First-principles data

According to PBE, Gd1 Pt3 in No. 221 has a density of states within about 0.2 eV of the Fermi level of 0.667 states/eV per atom, a mean Fermi velocity of 4.169 10⁵ m/s, a spin polarisation near the Fermi level of -2.53 % and a largest spin moment on one atom of 6.938 μB.
According to PBEsol, a (10-10) slab of Al2 Cu1 in No. 164 (12.5 Å thick layer) (remark: doubtful: it includes the strain energy of another functional's geometry) has a surface energy of 1.24 J/m2.
According to LDA, the (010) surface of ZrGe in Pnma (7.9 Å film) has a work function of 3.79 eV.
According to r2SCAN+D3(BJ), a (11-20) slab of As2 In3 N1 in No. 156 (6.0 Å thick layer) has an ionization energy of 5.08 eV.
According to PBE, a neutral H-site vacancy (VH) in fluorite-type LuH2 (24-atom host supercell, H-rich regime) (remark: doubtful: it includes the strain energy of another functional's geometry) has a formation energy of 1.44 eV.
At the PBEsol level, Cd1 Mg2 O4 Zn1 in No. 156 (remark: doubtful) shows a mean electronic relative permittivity of 4.268 and a long-wavelength refractive index (mean over directions) of 2.066.
According to RPBE+D3, a (110) slab of N2 O1 Si2 in No. 36 (18.8 Å thick layer) has an ionization energy of 6.60 eV.
According to PBEsol, a (010) slab of Hf1 N3 Ti1 Zr1 in No. 44 (8.9 Å thick layer) has a mean distance to the nearest neighbour of 2.129 Å, a distance between the film's outermost nuclei of 6.776 Å and a shortest distance between two atoms of 2.046 Å.
According to PET-MAD-S 1.6 (machine-learned potential), Zn substituting for B in AlBN2 in P3m1 (under -1% of biaxial strain in the (0001) plane, 1 in 9) has a substitution energy of 2.06 eV.
According to PBE+D3(BJ), a sheet of In2SeS in Pm (1 layer) has an electron affinity of 4.42 eV.
At the r²SCAN level, Y substituting for Na in NaTh3 in Pm-3m (1 in 8) shows a lattice constant a of 5.032 Å, a mean distance from the doped site to its 12 nearest neighbours of 3.556 Å and a change in volume per atom of 0.482 %.
According to revPBE, a free-standing 2D crystal of Ge2 S1 Se1 in No. 11 (4-layer) has an ionization energy of 4.57 eV. In the lab, Ge2 S1 Se1 (alloy, Pnma) shows an ionisation energy of 5.6 eV (XPS).